Simulation summary

| Formula | Symmetry | Method | Remark | Result | experiment |
|---|---|---|---|---|---|
| Cs$_{4}$K$_{3}$Mg$_{6}$F$_{19}$ | #139 | DFT-HSE06 | - | theoretical least direct gap 8.80 eV | - |
| Ca2Ge7O16 | P-4b2 | DFT-HSE06 | - | theoretical least direct gap 5.09 eV | optical gap = 5.5 eV (powder, diffuse reflectance) |
| LuVO$_{3}$ perovskite | - | DFT-HSE06 | - | theoretical least direct gap 2.44 eV; theoretical band gap with spin-orbit coupling 2.44 eV | - |
| Tl$_{2}$SrO$_{2}$ | #166 | DFT-HSE06 | - | theoretical least direct gap 2.54 eV; theoretical band gap with spin-orbit coupling 2.35 eV | - |
| magnesium hexafluorostannate | #148 | DFT-HSE06 | - | theoretical least direct gap 7.85 eV | - |
| Lu$_{2}$Mn$_{3}$O$_{7}$ | #58 | DFT-HSE06 | - | theoretical least direct gap 2.36 eV | - |
| Ag$_{2}$Zr(SeO$_{3}$)$_{2}$F$_{2}$ | #64 | DFT-HSE06 | - | theoretical least direct gap 4.05 eV; theoretical band gap with spin-orbit coupling 4.01 eV; density 5.24 g/cm³; energy above competing phases -11 meV/atom | band gap = 3.12 eV (powder, 295 K, diffuse reflectance) |
| dicalcium silicate | #148 | DFT-HSE06 | - | theoretical least direct gap 5.79 eV | - |
| Ca$_{2}$CdO$_{3}$ | #164 | DFT-HSE06 | - | theoretical least direct gap 4.27 eV; theoretical band gap with spin-orbit coupling 3.97 eV | - |
| ZnPdF6 | R-3 | r2SCAN0 | - | theoretical least direct gap 5.20 eV; density 4.94 g/cm³; energy above competing phases -84 meV/atom | density = 4.9 g/cm³ (LiSbF6 type, X-ray) |
| CaScAl$_{3}$O$_{7}$ | #9 | DFT-HSE06 | - | theoretical least direct gap 6.16 eV; density 2.87 g/cm³; energy above competing phases 37 meV/atom | - |
| perovskite rubidium calcium hydride | - | r2SCAN+rVV10 | - | theoretical least direct gap 3.72 eV | - |
| potassium metavanadate | #60 | DFT-HSE06 | - | theoretical least direct gap 4.80 eV | KVO3 (Pbcm): band gap = 3.1 eV (powder, 295 K, diffuse reflectance) |
| TbLu$_{3}$Br$_{6}$ | #12 | DFT-HSE06 | 4f levels left out | theoretical least direct gap 1.47 eV | - |
| Cu$_{2}$HgGeTe$_{2}$S$_{2}$ | #42 | DFT-HSE06 | - | theoretical least direct gap 0.57 eV; theoretical band gap with spin-orbit coupling 0.38 eV | - |
| InGa$_{2}$O$_{3}$N | #160 | DFT-HSE06 | - | theoretical least direct gap 2.65 eV; theoretical band gap with spin-orbit coupling 2.64 eV; density 6.53 g/cm³; energy above competing phases 29 meV/atom | - |